DFT results

Task: estimate the BLYP result for RuNaF6 (R-3) (biaxially strained by +1% in the (0001) plane).
Answer: V/N 15 A^3/atom

Task: estimate the r²SCAN result for Sr<sub>2</sub>ZnCdC<sub>4</sub>N<sub>8</sub> (#38).
Answer: V/N 15 A^3/atom

Q: What does GGA-PBEsol give for Au2HgSiS2Se2 (Fmm2)?
A: The V/N is 23 A^3/atom.

Task: estimate the SCAN+rVV10 result for TaNb<sub>2</sub> (#63).
Answer: V/N 18 A^3/atom

Q: What does GFN1-xTB (tight binding) give for Ti<sub>5</sub>MoN<sub>6</sub> (#164)?
A: The V/N is 10 A^3/atom.

Task: estimate the GGA-PBEsol result for B2AsBi (P-4m2).
Answer: V/N 17 A^3/atom

Q: What does r²SCAN give for CaPtF (#166)?
A: The V/N is 19 A^3/atom.

Task: estimate the HSE result for stannite Cu<sub>2</sub>CdSnTe<sub>4</sub> (+0.8% strain applied along the [001] axis).
Answer: V/N 31 A^3/atom

Q: What does PET-MAD-S 1.6 (machine-learned potential) give for Ti<sub>2</sub>Ru<sub>3</sub>Sb<sub>2</sub> (#160)?
A: The V/N is 17 A^3/atom.

Task: estimate the GGA-PBEsol result for Tl<sub>3</sub>InP<sub>2</sub>Sb<sub>2</sub> (#5).
Answer: V/N 31 A^3/atom

Q: What does PET-OMAD-S (machine-learned potential) give for Y<sub>3</sub>AgZn<sub>2</sub> (#164)?
A: The V/N is 22 A^3/atom.

Q: What does r²SCAN give for ZrHf<sub>2</sub>Ru<sub>3</sub> (#123)?
A: The V/N is 17 A^3/atom.

Task: estimate the WC result for Y2Ru2Zn (Immm).
Answer: V/N 19 A^3/atom

Q: What does r²SCAN give for Ga<sub>3</sub>AlAsSb<sub>3</sub> (#25) (biaxial ε<sub>∥</sub> = +2.4%, (100) plane)?
A: The V/N is 28 A^3/atom.

Q: What does SevenNet-l3i5 (machine-learned potential) give for SrIn<sub>2</sub>SnO<sub>6</sub> (#146)?
A: The V/N is 14 A^3/atom.

Q: What does PET-OMAD-S (machine-learned potential) give for ZrMo5 (Cmmm)?
A: The V/N is 16 A^3/atom.

Task: estimate the SCAN result for Sr<sub>2</sub>SSe (#160).
Answer: V/N 29 A^3/atom

Q: What does SevenNet-0 (machine-learned potential) give for Al<sub>2</sub>Si<sub>2</sub>S<sub>3</sub>O<sub>3</sub> (#1)?
A: The V/N is 15 A^3/atom.

Task: estimate the HSE12 result for VWRhNi (#47).
Answer: V/N 13 A^3/atom

Q: What does vdW-DF-cx give for Au<sub>6</sub>LiAg (#65)?
A: The V/N is 17 A^3/atom.

Q: What does r²SCAN give for PbSn4SeTe4 (I4/mmm)?
A: The V/N is 32 A^3/atom.

Q: What does HSE give for VTl<sub>2</sub>F<sub>4</sub> (#139) (biaxial ε<sub>∥</sub> = +2.4%, (001) plane)?
A: The V/N is 18 A^3/atom.

Task: estimate the PET-OMat-S (machine-learned potential) result for La<sub>2</sub>YRu<sub>3</sub>Si<sub>6</sub> (#12).
Answer: V/N 19 A^3/atom

In experiments on NbRh (P4/mmm), the volume is 15.38 Å³/atom (diffraction).
Task: estimate the HSE result for NbRh (#65).
Answer: V/N 15 A^3/atom